Simulation summary

crystal & space group & system & theory & result & measured \\
\hline
LaLuMn4Ge4 & P4/mmm & - & r2SCAN & formation energy -0.57 eV per atom & - \\
cubic praseodymium(III) hydride & Fm-3m, no. 225 & - & r2SCAN & volume 10.3 Å³ per atom & - \\
monoclinic Na$_{3}$Mn$_{2}$P$_{3}$ & P2$_{1}$, no. 4 & - & r2SCAN & lead of parallel spins over the best other order -545 meV per magnetic atom & - \\
Hf2TaC2N & P63/mmc & - & r2SCAN & volume 11.7 Å³ per atom & - \\
Rh2O3(II)-type aluminium oxide & - & - & derived from r2SCAN and from AFQMC on cohesion (with the RPA's size correction) & cohesive energy per volume by AFQMC 0.764 eV/Å³ & - \\
cubic Sc$_{2}$RuAl & Fm-3m, no. 225 & - & r2SCAN & volume 17.7 Å³ per atom & - \\
rhombohedral YNiHgZn$_{3}$ & R3m, no. 160 & - & r2SCAN & volume 16.4 Å³ per atom & - \\
Ca5LaCo6N6 & C222 & (001) surface & r2SCAN & work function 2.41 eV & - \\
tetragonal LiHg$_{2}$FeTe$_{4}$ & I-42m, no. 121 & - & r2SCAN+rVV10 & formation energy -0.28 eV per atom & - \\
W2NiCu & P1 & - & r2SCAN & formation energy 0.03 eV per atom & - \\
cubic Hf$_{12}$Zr$_{3}$CrC$_{16}$ & Im-3m, no. 229 & - & r2SCAN & magnetic moment 0.00 μB per atom & - \\
monoclinic HgSnS & P2$_{1}$/m, no. 11 & - & HSE06 & calculated band gap 0.00 eV & - \\
tetragonal Fe$_{6}$AlSi(1 0 0) slab & P4/mmm, no. 123 & - & r2SCAN & surface energy 2.11 J/m² & - \\
orthorhombic La$_{6}$TaWReO$_{15}$ & Pmmm, no. 47 & NM calculation & r2SCAN & formation energy -3.25 eV per atom & - \\
wurtzite cadmium(II) oxide & - & - & r2SCAN & bulk modulus 101 GPa & CdO (Fm-3m): bulk modulus = 147 GPa (powder, high-pressure X-ray diffraction) \\
monoclinic BaBiCuF$_{7}$ & P2/c, no. 13 & - & r2SCAN & volume 14.5 Å³ per atom & - \\
orthorhombic CuAu$_{5}$Se$_{3}$ & Pnma, no. 62 & - & r2SCAN+rVV10 & magnetic moment 0.00 μB per atom & - \\
cubic InSbO$_{3}$ & P-43m, no. 215 & - & r2SCAN+rVV10 & volume 14.5 Å³ per atom & - \\
rhombohedral SrZnSn$_{5}$ & R3m, no. 160 & - & r2SCAN & formation energy -0.15 eV per atom & - \\
monoclinic V$_{13}$O$_{16}$ & C2, no. 5 & element: Li & r2SCAN & largest strain on filling it with Li 1.7 %; capacity on filling it with Li 29 mAh/g & - \\
tetragonal ferrous oxide & P4$_{2}$/mmc, no. 131 & - & r2SCAN+U & volume 12.2 Å³ per atom & FeO (R-3m): volume = 10.04 Å³/atom (12 K, diffraction) \\
monoclinic Mg$_{2}$Sc$_{2}$Te$_{5}$ & C2/m, no. 12 & - & r2SCAN+rVV10 & density 5.05 g/cm³; cohesive energy 3.92 eV/atom & - \\
tetragonal Be$_{2}$GeON$_{2}$ & P-4m2, no. 115 & - & r2SCAN & volume 8.4 Å³ per atom & - \\
PbBeF6 & P21/m & - & r2SCAN & mean voltage with Li down to 1.5 V 3.80 V; capacity for Li down to 1.5 V 325 mAh/g; change of volume with Li down to 1.5 V 26 % & - \\